DFT results

Crystal  Symmetry  Case  experiment  Method  Hill-averaged Poisson ratio  Isotropic aggregate VP [km s⁻¹]  S-wave velocity of the polycrystalline material [km s⁻¹]  Debye temperature from elastic wave velocities [K]
rocksalt hafnium monocarbide  -  -  Poisson's ratio = 0.166 (polycrystal, 95% dense, 298 K), Debye temperature = 461 K (NaCl type, 298 K, diffraction, X-ray Debye-Waller factors)  PBEsol  0.197  6.298  3.869  551.6
rocksalt calcium sulphide  -  +1.2% axial strain in the [001] direction  -  PBEsol  0.218  6.564  3.941  459.6
zinc-blende BeSe  F-43m  -2.25% biaxial strain in the (001) plane  -  PBEsol  0.241  6.064  3.544  460.9
cubic antiperovskite Na3OI  -  -  -  PBEsol  0.219  4.226  2.536  305.7